Calculated properties

DFT (r2SCAN) predicts that Sr₃B₂N₄ in Cmmm has an average volume per atom of 16.6 A^3/atom.
DFT (r2SCAN) predicts that Li₂Al₂W₃TeO₁₆ in P2 has an average volume per atom of 10.2 A^3/atom.
HSEsol predicts that Cd15Zn16AlPTe31 in Cm has an average volume per atom of 30.4 A^3/atom.
DFT (r2SCAN) gives Re12B18H in P31m (no spin) an average volume per atom of 9.4 A^3/atom.
r2SCAN+rVV10 gives CsHf₂Te₃Se in P2₁/m an average volume per atom of 35.0 A^3/atom.
Measurements on BaSi2B2O8 (Pnma) find a volume of 11.57 Å³/atom (diffraction). DFT (r2SCAN) gives BaSi₂B₂O₈ in P3̄ an average volume per atom of 12.2 A^3/atom.
As measured, CaGeO3 (Pnma) has a volume of 10.32 Å³/atom (diffraction). hybrid DFT (HSE06) predicts that CaGeO₃ perovskite in Pnma has an average volume per atom of 10.3 A^3/atom.
DFT (r2SCAN) gives RbNbS₂ in P6₃/mmc an average volume per atom of 21.2 A^3/atom.
r2SCANh predicts that HgPt₃₅S₃₆ in Pmmm has an average volume per atom of 18.8 A^3/atom.
DFT (r2SCAN) predicts that Sr₂₃Si₈XeO₄₀ in P4 has an average volume per atom of 14.4 A^3/atom.
In the lab, SrIn2S4 (Fddd) shows a volume of 25.66 Å³/atom (diffraction). DFT (r2SCAN) predicts that SrIn2S4 in Fddd has an average volume per atom of 26.3 A^3/atom.
DFT-LDA gives ZrTiC2 in R-3m an average volume per atom of 11.1 A^3/atom.
DFT (r2SCAN) predicts that RbNaY2O4 in P63/mmc has an average volume per atom of 15.4 A^3/atom.
When Y2Si2O7 (C2/m) is measured, the volume is 12.91 Å³/atom (100 K, diffraction). r2SCAN+rVV10 gives Y₂Si₂O₇ in C2 an average volume per atom of 12.3 A^3/atom.
r2SCAN+rVV10 predicts that In₃Se₃S in P3̄m1 has an average volume per atom of 27.5 A^3/atom.
r2SCAN+rVV10 gives Ge₂(SO₃)(SeO₃)₃ in R3̄ an average volume per atom of 12.7 A^3/atom.